Simulation summary

Compound  Space group  Case  Method  Remark  Result  measured
Ti6AlSn intermetallic  P4/mmm, No. 123  -  PET-OMAD-S (machine-learned potential)  -  elastic constant C44 62.51 GPa; Hill-averaged Poisson ratio 0.348; speed of sound (longitudinal, polycrystalline) 5.352 km/s; v_t (polycrystal) 2.586 km/s; θ_D from the mean sound velocity 338.2 K  -
Na2SrSnBr6  R3  -  GGA-PBEsol  -  lowest ω_opt(Γ) (< 0 if imaginary) 41.58 cm⁻¹; average electronic part of the relative permittivity 3.640; directionally averaged long-wavelength refractive index 1.908; signed birefringence (n_ε − n_ω) -0.005  -
In5NP2As2  R3m, No. 160  (0001)-plane biaxial strain: -2.4%, cell clamped out of plane  MACE-MPA-0 (machine-learned potential)  without LO-TO splitting  highest optical phonon frequency at Γ 522 cm⁻¹  -
Al3BN2P2  P-4m2, No. 115  biaxially strained by +1.6% in the (001) plane  PET-OMat-S+D3(BJ) (machine-learned potential)  without LO-TO splitting  highest optical phonon frequency at Γ 705 cm⁻¹  -
WTi3Si4  Pmm2  -  GGA-PBEsol  -  θ_D from the mean sound velocity 436.1 K  -
ThCr2Si2-type BaRh2As2  -  -  HSE06 hybrid DFT  doubtful: it includes the strain energy of another functional's geometry  formation energy from the elements -1.00 eV per atom  -
magnesium nickel nitride (Mg2NiN2)  C2/m, No. 12  (001)-plane biaxial strain: +3%, cell clamped out of plane  r2SCAN meta-GGA  -  lowest ω_opt(Γ) (< 0 if imaginary) 140.1 cm⁻¹  -
Sc3Sb2Se  P-3m1, No. 164  -  PET-OMat-S (machine-learned potential)  without LO-TO splitting  highest optical phonon frequency at Γ 217 cm⁻¹  -
TaNb2Si3C6  P3m1, No. 156  at the lattice parameters of TaTi2Si3C6  r2SCAN meta-GGA  -  300 K lattice-scattering resistivity in the basal plane 86.33 μΩ cm; c-axis ρ_e-ph at 300 K 439.0 μΩ cm; e-ph coupling constant 0.687; 300 K electron mean free path 2.534 nm  -
In7N3Sb4  R3, No. 146  at 2 GPa  PET-OMAD-S (machine-learned potential)  -  average volume per atom 23.5 Å³ per atom  -
chalcopyrite CdGeP2  -  -0.5% strain applied along the [001] axis  HSE06 hybrid DFT  -  average volume per atom 22.5 Å³ per atom  unstrained CdGeP2 (I-42d): volume = 22.15 Å³/atom (diffraction)
copper thallium aluminum selenide (Cu2TlAlSe4)  I-42m, No. 121  -  GGA-PBEsol  without LO-TO splitting  highest optical phonon frequency at Γ 366 cm⁻¹  -
ordered KCsS0.5Se0.5  P4mm, No. 99  -  HSE06+BSE  -  median photon energy of the optical transitions 4.346 eV  -
HfZnAl2 intermetallic  I4/mmm, No. 139  -  BEEF-vdW  -  (ρλ)_ab 10.06 10⁻¹⁶ Ω m²; ρ × λ parallel to the c axis 9.815 10⁻¹⁶ Ω m²  -
HfRh2Ga intermetallic  I4/mmm, No. 139  -  GGA-PBEsol  without LO-TO splitting  highest optical phonon frequency at Γ 197 cm⁻¹  -
TiNbAgAl5 intermetallic  P4/mmm, No. 123  at the lattice parameters of TiNbCuAl5  HISS  -  computed electronic band gap 0.00 eV  -
Sr2AsCl  R-3m, No. 166  -  AM05  -  elastic constant C13 20.80 GPa; elastic constant C33 41.30 GPa; elastic constant C44 20.56 GPa; Hill-averaged Poisson ratio 0.246; speed of sound (longitudinal, polycrystalline) 3.898 km/s; v_t (polycrystal) 2.262 km/s  -
MgMoAu2  P4/mmm  -  PBEsol+DMFT  -  largest long-lived d-shell local moment in the paramagnetic state 0.189 Bohr magnetons; maximum instantaneous local moment of a d shell 1.831 Bohr magnetons; m*/m_band 1.124  -
akimotoite (MgSiO3)  R-3, No. 148  -0.75% strain applied along the [1-100] axis  rigid-ion Morse (force field)  -  strain energy 0.355 meV atom⁻¹; uniaxial tensile stress (negative in compression) -1.854 GPa  -
CoC2N2S2  P-1, No. 2  -  HSE06 hybrid DFT  doubtful: it includes the strain energy of another functional's geometry  formation energy from the elements 0.09 eV per atom  CoC2N2S2 (C2/m): formation enthalpy = 24.2 kcal/mol (298 K, thiocyanate)
tetragonal SiS2  -  biaxially strained by +1.6% in the (100) plane  GLLB-SC  -  computed electronic band gap 5.41 eV  -
Ga2Al5P4As3  R3m  on the lattice of Ga2Al5P4Sb3  HSE06 hybrid DFT  -  computed electronic band gap 1.57 eV  -
PdAu2 intermetallic  C2/m, No. 12  -  HSE06 hybrid DFT  -  lowest ω_opt(Γ) (< 0 if imaginary) 78.97 cm⁻¹  -
BaAsPN4  Cc  -  r2SCAN meta-GGA  -  avg. NN distance at the Ba site (7 neighbors) 2.862 Å  -
Ni3AgAu2In6 intermetallic  R-3, No. 148  -  PET-OMat-S (machine-learned potential)  -  formation energy from the elements -0.13 eV per atom  -
SrAg2GaSn intermetallic  Imm2, No. 44  -  GGA-PBEsol  -  room-temperature resistivity 27.0 μΩ cm  -
MnNiCu  I4mm  -  r2SCAN meta-GGA  -  formation energy from the elements -0.10 eV per atom  -
LiBaBi intermetallic  P63/mmc, No. 194  -  evGW0@r²SCAN  -  computed E_g (direct) 1.296 eV  -
PtAuAl2 intermetallic  Fm-3m, No. 225  -  EAM (force field)  -  average volume per atom 16.3 Å³ per atom  -
In5P2As2Sb  I-4m2  -  r2SCAN meta-GGA  -  θ_D from the mean sound velocity 255.0 K  -
Li2CaOSe  P4/mmm, No. 123  -  GGA-PBEsol  -  θ_D from the mean sound velocity 504.8 K  -
MgMnAl  Pmmm  -  GGA-PBEsol  -  computed electronic band gap 0.00 eV  -